DFT results

Crystal, Space group, Case, lab value, Functional, Result
Hf₃B₂N, #164, under uniaxial strain of -2.4% in the [0001] direction, -, HSE06 hybrid DFT, electronic density of states near the Fermi level (within about 0.2 eV) 0.215 states/eV per atom; strain energy Es 6.834 meV/atom; uniaxial stress σ (positive in tension) -6.803 GPa
MAX-phase Zr₂InN, -, -, -, r2SCAN meta-GGA, electronic density of states near the Fermi level (within about 0.2 eV) 0.406 states/eV per atom
Zr₂Co₂Cu, #71, -, -, vdW-DF3-opt1, electronic density of states near the Fermi level (within about 0.2 eV) 0.923 states/eV per atom
RhNi₂Cu₂Al₅, #99, (001) plane strained biaxially by +0.5%, -, HSE06 hybrid DFT, electronic density of states near the Fermi level (within about 0.2 eV) 0.250 states/eV per atom
Nb₃Cu, #129, -, -, MGGAC, electronic density of states near the Fermi level (within about 0.2 eV) 0.845 states/eV per atom
HfZrVS₆, #146, same cell size and shape as HfZrVSe₆, -, r2SCAN+D3(BJ), electronic density of states near the Fermi level (within about 0.2 eV) 0.427 states/eV per atom; spin polarization near EF 93.37 %; highest spin magnetic moment among all atomic sites 1.238 Bohr magnetons
LaFeO₃, #221, same cell size and shape as LaAlO₃, "unstrained LaFeO3 (Pnma): ordered moment 4 μB (for Fe, 290 K, neutron powder diffraction)", r2SCAN meta-GGA, electronic density of states near the Fermi level (within about 0.2 eV) 0.342 states/eV per atom; spin polarization near EF -45.66 %; highest spin magnetic moment among all atomic sites 3.177 Bohr magnetons
MoAg, Pm-3m, -, -, DFT-LDA, electronic density of states near the Fermi level (within about 0.2 eV) 1.306 states/eV per atom; mean Fermi velocity ⟨vF⟩ 4.184 10⁵ m/s; energy relative to the Pmma phase 470.7 meV/atom
MnCo₄Pt, #10, -, -, DFT (PBEsol), electronic density of states near the Fermi level (within about 0.2 eV) 0.961 states/eV per atom; spin polarization near EF -44.91 %; highest spin magnetic moment among all atomic sites 2.827 Bohr magnetons
Ga₄AlN₂As₃, #160, (0001) plane strained biaxially by +2%, -, DFT-LDA, electronic density of states near the Fermi level (within about 0.2 eV) 0.070 states/eV per atom
Ta₅Mn, #65, (001) plane strained biaxially by -3%, -, SCAN+rVV10, electronic density of states near the Fermi level (within about 0.2 eV) 0.946 states/eV per atom
Hf6ZnBi2, P-62m, -, -, mBEEF, electronic density of states near the Fermi level (within about 0.2 eV) 0.416 states/eV per atom